DFT results

Crystal; Symmetry; System; Theory; Remark; Result; experiment
Nb1 Sb1 Zr2; Ama2, No. 40; -; DFT-HSE06; -; near-Fermi-level density of states (DOS, window half-width ≈ 0.2 eV) 0.998 states/eV per atom; -
MgSc2HfN4; P2/m; +1% uniaxial strain along [100]; DFT-PBEsol; -; V/N 11.1 Å3/atom; -
Rb2SrCd2O4; C2/m; -; DFT-r2SCAN; -; calculated smallest direct gap 1.761 eV; -
Al1 Ga1 Se3; Cc, No. 9; -; HISS; -; calculated energy gap 3.42 eV; -
Pb1 Sn7; P-43m, No. 215; -; PET-MAD-S 1.6 (machine-learned potential); -; "transverse acoustic velocity v_T in polycrystalline form 1.731 km/s; Debye temperature from elastic constants 173.6 K"; -
In1 Pd1; Pm-3m, No. 221; +0.75% uniaxial strain along [111]; DFT-r2SCAN; -; V/N 17.5 Å3/atom; -
Ag1 K1 Se1; P63/mmc, No. 194; -; DFT-HSE06; -; V/N 28.0 Å3/atom; Ag1 K1 Se1 (P4/nmm): volume 25.84 Å³/atom (diffraction)
ScMoC2; P63/mmc; -; DFT-r2SCAN; -; V/N 11.1 Å3/atom; -
Ba3AlO; Pm-3m; -; DFT-HSE06; doubtful: it includes the strain energy of another functional's geometry; formation energy -1.12 eV atom⁻¹; -
Co5 Pd1; P-3m1, No. 164; at 5 GPa; DFT (LDA); -; magnetic moment 1.40 μB per atom; -
ordered Cd0.75Zn0.25Se0.25Te0.75; Cm, No. 8; -; DFT-HSE06; -; "calculated smallest direct gap 1.288 eV; directional harmonic mean hole mass ⟨1/m_h*⟩⁻¹ 0.240 m_0"; -
ordered Cd0.5Hg0.25Zn0.25Se; I-4, No. 82; -; DFT-PBEsol; -; bulk modulus B_0 55 GPa; -
cubic RbBH4; F-43m, No. 216; -; DFT-HSE06; -; calculated energy gap 7.37 eV; -
MoAs2; C2/m; -; DFT (LDA); -; calculated energy gap 0.00 eV; band gap 0 eV (a metal, no gap)
Cu1 Ru3 Si2; P4/mmm, No. 123; -; PET-MAD-S 1.6 (machine-learned potential); -; formation energy -0.37 eV atom⁻¹; -
Cd4 Mg2 S1 Se4 Te1; C2/m, No. 12; -; DFT-r2SCAN; -; formation energy -0.86 eV atom⁻¹; -
Al2 Bi1 La1 O6; R3, No. 146; -; r2SCAN+D3(BJ)-ATM; -; formation energy -2.98 eV atom⁻¹; -
F2 O6 P2 S1; P-3, No. 147; -; SevenNet-l3i5+D3(BJ) (machine-learned potential); without LO-TO splitting; maximum zone-center phonon frequency (no LO-TO splitting) 1001 cm^-1; -
Ag2 Hg1 S2 Se1 Sn1 Te1; P1, No. 1; -; DFT-PBEsol; -; wavenumber of the lowest-lying optical phonon at the Brillouin zone centre (negative if imaginary) 22.97 cm^-1; -
Ge1 Si1 Ta1; C2/c, No. 15; -; DFT-PBEsol; -; "λ_ep 0.474; electronic mean free path at T = 300 K 6.373 nm"; -
Au1 Cl4 K5; C2/m, No. 12; -; GW (G0W0@HSE06); -; calculated energy gap 5.97 eV; -
GeScSbSe; P3m1; -; rVV10; -; bulk modulus B_0 27 GPa; -
Cu2Sn2As3Sb; C2; -; MACE-MPA-0 (machine-learned potential); without LO-TO splitting; maximum zone-center phonon frequency (no LO-TO splitting) 231 cm^-1; -
B2 C2 Sr1; I4/mcm, No. 140; -; DFT-r2SCAN; -; bulk modulus B_0 135 GPa; -